r2SCAN meta-GGA predicts that MgZn3O4 in Pmn2_1 has a rigidity modulus of 44 GPa and a Young's modulus (Y) of 119 GPa.
r2SCAN meta-GGA predicts that the Rb32AcTi7O31F (100) surface in P1 has a surface energy per unit area of 0.4 J/m2.
r2SCAN meta-GGA gives the π-YBO3 (31-1) surface a surface energy per unit area of 0.9 J/m2.
DD-r2SCANH gives Si3C3H4 in C222_1 a smallest vertical gap relative to the band gap E_g, both from DD-r2SCANH of 0.00 eV.
r2SCAN+rVV10 gives V2Mn3As3 in P6_3/mcm a net magnetic moment μ of 1.1 μB/atom.
r2SCAN meta-GGA gives Nd5NiBi2 in Pbam a volumetric mass density of 8.15 g/cc, a formation energy ΔE_cp relative to the most competing phases of -9 meV/atom and a D(E_F) of 0.64 per eV per atom.
r2SCAN meta-GGA gives RbNi9CuZn8Te2 in I-4m2 an enthalpy of formation of -0.3 eV atom⁻¹.
r2SCAN meta-GGA gives Sc2Fe2Br in P63/mmc (remark: the magnetic order is undecided) a net magnetic moment μ of 0.0 μB/atom.
r2SCAN meta-GGA predicts that TiTaMo4 in Cmmm has an enthalpy of formation of -0.2 eV atom⁻¹.
r2SCAN meta-GGA gives LiSr4(PO4)3 in I-42d a net magnetic moment μ of 0.0 μB/atom.
r2SCAN meta-GGA gives BaTi6O12 in R-3 an enthalpy of formation of -3.3 eV atom⁻¹.
r2SCAN meta-GGA gives the Pt2Si (101) surface in I4/mmm an electron work function of 5.0 eV. In the lab, Pt2Si (I4/mmm) shows a work function of 5.17 eV (photoemission in ultrahigh vacuum).
r2SCAN meta-GGA gives the Mo3Sb (110) surface in Pm-3n a surface energy per unit area of 1.9 J/m2.
r2SCAN+rVV10 predicts that Be2SnGe2As2Te in P-4m2 has a rigidity modulus of 45 GPa and a Young's modulus (Y) of 111 GPa.
r2SCAN meta-GGA gives Ru2TiAl in P4/mmm a mean atomic volume of 14 A^3/atom.
r2SCAN+rVV10 gives Cs2Na in P63/mmc a volumetric mass density of 1.77 g/cc, a formation energy ΔE_cp relative to the most competing phases of 61 meV/atom, an E_coh per atom of 0.84 eV atom⁻¹ and a D(E_F) of 0.69 per eV per atom.
r2SCAN meta-GGA gives Ca6Pd16Al7 in Fm-3m a rigidity modulus of 44 GPa and a Young's modulus (Y) of 116 GPa.
r2SCAN meta-GGA predicts that the SrIr2P2 (10-12) surface in P3_221 has a surface energy per unit area of 1.3 J/m2.
r2SCAN meta-GGA gives Mn2FeN3 in C2/c a theoretical E_g of 0.2 eV.
r2SCAN meta-GGA predicts that Mn2GaO6 in Pnma has a net magnetic moment μ of 0.6 μB/atom.
r2SCAN meta-GGA gives the Sc3ZnC (310) surface in Pm-3m a surface energy per unit area of 1.6 J/m2.
GW (G₀W₀@r2SCAN) predicts that TaO2F in Imma has a theoretical E_g of 5.0 eV. Measurements on TaO2F (perovskite-type with empty A site, Pm-3m) find a band gap of 4.1 eV (powder, diffuse reflectance).
r2SCAN meta-GGA predicts that ThZnAsN in R-3m has a volumetric mass density of 8.24 g/cc, a formation energy ΔE_cp relative to the most competing phases of 31 meV/atom and an E_coh per atom of 5.06 eV atom⁻¹.
HSE06 hybrid DFT predicts that NaLa23V7O44(PO4) in P1 has a mean atomic volume of 16 A^3/atom.